How well do first-principles methods describe Sr2CuInO3Se (P4/nmm)?

Lattice constant a: calculated: HSE06 4.124 Å | lab: 4.126 Å (powder XRD)
Band gap: calculated: evGW0@r2SCAN 1.51 eV; HSE06 1.61 eV; PBEsol+U 0.86 eV; PBEsol 0.43 eV; r2SCAN+D3(BJ) 0.88 eV; r2SCAN 0.89 eV; HISS+SOC 2.18 eV; GW (G0W0 from r2SCAN) 1.47 eV | lab: 1.88 eV (powder, diffuse reflectance)
Lattice constant c: calculated: HSE06 15.89 Å | lab: 15.821 Å (powder XRD)